DFT results

1. Ni3PdTi2HfP4 [Pm], biaxially strained by -1% in the (001) plane: r2SCAN meta-GGA lattice constant a 6.091 Å, lattice constant b 3.587 Å, lattice constant c 7.039 Å, density 7.349 g/cm³, mean distance to the nearest neighbour 2.331 Å, shortest distance from Pd to its first shell of neighbours 2.340 Å
2. Pb4STe3 [P4/mmm]: HSE06 hybrid DFT lattice constant a 4.525 Å, lattice constant c 12.78 Å, density 7.891 g/cm³, mean distance to the nearest neighbour 3.116 Å, shortest distance from Te to its first shell of neighbours 3.172 Å, longest distance from Te to its first shell of neighbours 3.386 Å
3. YAgBa4O6 [Cmcm], at 20 GPa: r2SCAN meta-GGA lattice constant a 13.33 Å, lattice constant b 5.432 Å, lattice constant c 10.40 Å, density 7.424 g/cm³, mean distance to the nearest neighbour 2.239 Å, mean distance from the Y site to its 4 nearest neighbours 2.119 Å
4. Li4In2Al2Se3S5 [P1], +0.5% biaxial strain in the (100) plane: GGA-PBEsol lattice constant a 6.731 Å, lattice constant b 6.798 Å, lattice constant c 8.139 Å, density 3.298 g/cm³, mean distance to the nearest neighbour 2.358 Å, shortest distance from Al to its first shell of neighbours 2.259 Å
5. HfV3O6 [R-3], -2.4% biaxial strain in the (0001) plane: HSE06 hybrid DFT lattice constant a 7.553 Å, lattice constant c 13.85 Å, density 6.221 g/cm³, mean distance to the nearest neighbour 1.889 Å, shortest distance from V to its first shell of neighbours 1.851 Å, longest distance from V to its first shell of neighbours 2.203 Å
6. CsCl-type FeSi, biaxially strained by +1% in the (111) plane: r2SCAN meta-GGA lattice constant a 2.736 Å, density 6.804 g/cm³, mean distance to the nearest neighbour 2.339 Å, shortest distance from Fe to its first shell of neighbours 2.339 Å, longest distance from Fe to its first shell of neighbours 2.380 Å, strain normal to the (111) plane -0.919 % [experimental value: FeSi (Pm-3m): a = 2.77 Å (film, X-ray diffraction); unstrained FeSi (P213): density = 6.162 g/cm³ (X-ray)]
7. Pt2Si [I4/mmm], -2% uniaxial strain parallel to [110]: r2SCAN meta-GGA lattice constant a 3.905 Å, lattice constant c 6.026 Å, density 15.12 g/cm³, mean distance to the nearest neighbour 2.466 Å, shortest distance from Si to its first shell of neighbours 2.466 Å, longest distance from Si to its first shell of neighbours 2.466 Å [experimental value: unstrained Pt2Si (I4/mmm): a = 3.933, c = 5.91 Å; unstrained Pt2Si (α, ZrH2 type, I4/mmm): density = 15.196 g/cm³ (at 34 at.% Si, X-ray density)]
8. β-acetonitrile (C2H3N) [Cmc21], +4.5% uniaxial strain parallel to [010]: HSE06+D3 lattice constant a 5.927 Å, lattice constant b 5.432 Å, density 1.105 g/cm³, mean distance to the nearest neighbour 1.112 Å, shortest distance from C to its first shell of neighbours 1.091 Å, longest distance from C to its first shell of neighbours 1.155 Å [experimental value: C2H3N (Cmc21): a = 6.187, b = 5.282, c = 7.887 Å (206 K, diffraction, on the paper's own axes)]
9. SbCl5 [P21/c]: r2SCAN+D3(BJ) lattice constant a 9.544 Å, lattice constant b 11.86 Å, lattice constant c 12.25 Å, density 3.020 g/cm³, mean distance to the nearest neighbour 2.369 Å, β of the conventional cell 108.5 °
10. V3Sb2 [R-3m]: r2SCAN meta-GGA lattice constant a 5.487 Å, lattice constant c 20.45 Å, density 7.406 g/cm³, mean distance to the nearest neighbour 2.649 Å [experimental value: a = 5.551, c = 20.35 Å (Fe3Sn2 type, X-ray diffraction), density = 7.27 g/cm³ (Fe3Sn2 type, X-ray density, X-ray diffraction)]
11. VNb3O8 [Pmmm], -0.8% uniaxial strain parallel to [100]: r2SCAN meta-GGA lattice constant a 2.988 Å, lattice constant b 6.758 Å, lattice constant c 6.827 Å, density 5.513 g/cm³, mean distance to the nearest neighbour 1.996 Å, shortest distance from Nb to its first shell of neighbours 1.982 Å
12. SnC [P3m1]: GGA-PBEsol lattice constant a 3.557 Å, lattice constant c 14.54 Å, density 6.814 g/cm³, mean distance to the nearest neighbour 2.178 Å, shortest distance from Sn to another atom 2.177 Å
13. gamma-Mg2GeO4: r2SCAN meta-GGA lattice constant a 8.242 Å, density 4.396 g/cm³, mean distance to the nearest neighbour 1.864 Å [experimental value: a = 8.25 Å (spinel, neutron powder diffraction), density = 4.38 g/cm³ (spinel)]
14. WBi2O6 [Aea2], biaxially strained by -3% in the (001) plane: HSE06 hybrid DFT lattice constant a 5.326 Å, lattice constant b 16.18 Å, lattice constant c 5.605 Å, density 9.594 g/cm³, mean distance to the nearest neighbour 1.963 Å, shortest distance from O to its first shell of neighbours 1.782 Å [experimental value: WBi2O6 (Aea2): a = 5.461 Å (nanostructure, powder XRD, on the paper's own axes); unstrained WBi2O6 (Pca21): density = 9.5 g/cm³]
15. NS2 [P42nm], at 8 GPa: r2SCAN+D3(BJ) lattice constant a 10.37 Å, lattice constant c 3.382 Å, density 2.853 g/cm³, mean distance to the nearest neighbour 1.663 Å, shortest distance from N to its first shell of neighbours 1.550 Å, longest distance from N to its first shell of neighbours 1.637 Å [experimental value: NS2 (P42nm) at ambient pressure: a = 11.25, c = 3.836 Å (single crystal, single-crystal X-ray diffraction); NS2 (phase not stated) at ambient pressure: density = 2.21 g/cm³]
16. Ag5ScAs [P4/mmm]: r2SCAN meta-GGA lattice constant a 4.278 Å, lattice constant c 7.376 Å, density 8.110 g/cm³, mean distance to the nearest neighbour 2.780 Å, shortest distance from Sc to its first shell of neighbours 2.937 Å, longest distance from Sc to its first shell of neighbours 3.025 Å
17. Hg3Be2S5 [R3m], -3% uniaxial strain along [0001]: r2SCAN meta-GGA lattice constant a 3.884 Å, lattice constant c 48.05 Å, density 6.191 g/cm³, mean distance to the nearest neighbour 2.267 Å, shortest distance from Be to its first shell of neighbours 2.017 Å, longest distance from Be to its first shell of neighbours 2.318 Å
18. Ni5Co7 [Pmm2], +2% uniaxial strain parallel to [001]: GGA-PBEsol lattice constant a 2.427 Å, lattice constant b 7.304 Å, lattice constant c 7.077 Å, density 9.346 g/cm³, mean distance to the nearest neighbour 2.423 Å, shortest distance from Ni to its first shell of neighbours 2.427 Å
19. Ga4InAlCu2La2 [Pmm2], biaxially strained by +0.75% in the (100) plane: r2SCAN meta-GGA lattice constant a 4.279 Å, lattice constant b 4.347 Å, lattice constant c 10.81 Å, density 6.821 g/cm³, mean distance to the nearest neighbour 2.615 Å, shortest distance from Ga to its first shell of neighbours 2.413 Å
20. SnPb3S4 [P-1], C2/m atomic arrangement with 42% mixed pairs: HSE06 hybrid DFT lattice constant a 4.193 Å, lattice constant b 7.262 Å, lattice constant c 7.264 Å, density 6.917 g/cm³, mean distance to the nearest neighbour 2.939 Å
21. Cu2GeS3 [Cm], Imm2 order: r2SCAN meta-GGA lattice constant a 6.470 Å, lattice constant b 11.10 Å, lattice constant c 3.748 Å, density 4.477 g/cm³, mean distance to the nearest neighbour 2.246 Å [experimental value: Cu2GeS3 (β, cubic, F-43m): density = 4.45 g/cm³ (experimental)]
22. Pd5MnAs [P4/mmm], biaxially strained by -1% in the (001) plane: GGA-PBEsol (remark: not the ground state) lattice constant a 3.894 Å, lattice constant c 6.945 Å, density 10.44 g/cm³, mean distance to the nearest neighbour 2.553 Å, shortest distance from Pd to its first shell of neighbours 2.474 Å, longest distance from Pd to its first shell of neighbours 3.052 Å
23. Ru2Ir3Co [Amm2], +1% uniaxial strain along [100]: GGA-PBEsol lattice constant a 4.301 Å, lattice constant b 2.688 Å, lattice constant c 13.84 Å, density 17.39 g/cm³, mean distance to the nearest neighbour 2.610 Å, shortest distance from Ir to its first shell of neighbours 2.580 Å
24. MnB4 [Pnnm], -1.5% uniaxial strain parallel to [001]: GGA-PBEsol lattice constant a 4.584 Å, lattice constant b 5.342 Å, lattice constant c 2.875 Å, density 4.631 g/cm³, mean distance to the nearest neighbour 1.770 Å, shortest distance from Mn to its first shell of neighbours 2.003 Å [experimental value: unstrained MnB4 (monoclinic): density = 4.45 g/cm³ (theoretical density)]
25. Mn4GaC2As [P-6m2], no spin: GGA-PBEsol lattice constant a 2.930 Å, lattice constant c 11.49 Å, density 7.551 g/cm³, mean distance to the nearest neighbour 2.088 Å
26. Ru2MoNb3 [P4/mmm], +1.5% uniaxial strain parallel to [001]: r2SCAN meta-GGA lattice constant a 3.174 Å, lattice constant c 9.648 Å, density 9.854 g/cm³, mean distance to the nearest neighbour 2.737 Å, shortest distance from Mo to its first shell of neighbours 2.740 Å, longest distance from Mo to its first shell of neighbours 2.740 Å
27. V2SnO6 [P-31m], spins alternating (0001) planes: r2SCAN meta-GGA lattice constant a 4.889 Å, lattice constant c 4.514 Å, density 5.625 g/cm³, mean distance to the nearest neighbour 1.935 Å
28. CrNi5C2N2 [Cm]: r2SCAN meta-GGA lattice constant a 9.559 Å, lattice constant b 2.711 Å, lattice constant c 6.739 Å, density 7.585 g/cm³, mean distance to the nearest neighbour 1.934 Å, β of the conventional cell 94.80 °
29. Ni2Pt7 [P-31m], nonmagnetic calculation: GGA-PBEsol lattice constant a 4.714 Å, lattice constant c 6.605 Å, density 19.37 g/cm³, mean distance to the nearest neighbour 2.648 Å
30. Al2MnSi [P63/mmc]: GGA-PBEsol lattice constant a 3.971 Å, lattice constant c 7.937 Å, density 4.198 g/cm³, mean distance to the nearest neighbour 2.454 Å
31. Zr5Al3 [I4/mcm]: r2SCAN meta-GGA lattice constant a 11.06 Å, lattice constant c 5.389 Å, density 5.410 g/cm³, mean distance to the nearest neighbour 2.845 Å, shortest distance from Al to its first shell of neighbours 2.695 Å, longest distance from Al to its first shell of neighbours 3.138 Å [experimental value: a = 11.049, c = 5.396 Å (W5Si3 type); Zr5Al3 (phase not stated): density = 5.392 g/cm³ (X-ray density)]
32. BiHgBaNa [F-43m], biaxially strained by +1% in the (111) plane: HSE06 hybrid DFT lattice constant a 8.183 Å, density 6.909 g/cm³, mean distance to the nearest neighbour 3.479 Å, shortest distance from Ba to its first shell of neighbours 3.529 Å, longest distance from Ba to its first shell of neighbours 3.549 Å, strain normal to the (111) plane -0.903 %